Simulation summary

When cubic Al1 Li1 Mo1 Os1 (#216) (ε_biax = -1.2% in the (001) plane) is calculated with HSE06 (remark: without LO-TO splitting), the top optical phonon is 492 cm-1.

When cubic Ga1 Li1 Pt1 Zr1 (#216) (ε_biax = +1.5% in the (001) plane) is calculated with PBEsol, the energy relative to the unstrained cell is 3.594 meV/atom and the mean in-plane stress, positive in tension is 2.573 GPa.

As measured, unstrained Se2 Sn1 (P-3m1) has a volume of 25.73 Å³/atom (diffraction). When tetragonal Se2 Sn1 (#122) (-4.5% uniaxial strain parallel to [110]) is calculated with PET-OMat-S (machine-learned potential), the volume is 33.4 Å³/atom.

When orthorhombic Ga1 O4 Ta1 (#65) (+2% uniaxial strain parallel to [010]) is calculated with MS2, the volume is 11.1 Å³/atom.

When BaZrSiO5 (C2/c) is calculated with HSE06, the energy of formation is -3.25 eV/atom.

When monoclinic Fe2 Se5 Ta2 Te1 (#6) is calculated with rVV10 (remark: not the ground state), the density of states within about 0.4 eV of the Fermi level is 0.606 states/eV per atom, the spin polarisation near the Fermi level is 4.17 %, the shear modulus (Hill average) is 20.93 GPa, the Young's modulus (Hill average) is 52.66 GPa, the highest zone-centre vibration of the computed cell is 284.2 cm⁻¹ and the largest spin moment on one atom is 1.874 μB.

We ran r2SCAN on monoclinic As3 Be1 Cd1 Sb1 Sn2 (#8) (ε_biax = -3.6% in the (001) plane, all other strains zero) and found that its lowest optical phonon at the zone centre (negative if imaginary) is 47.24 cm⁻¹.

We ran HSE06 on trigonal Hg3 Se1 Te5 Zn3 (#156) (pressurized to 1.5 GPa) and found that its computed smallest direct gap is 0.392 eV.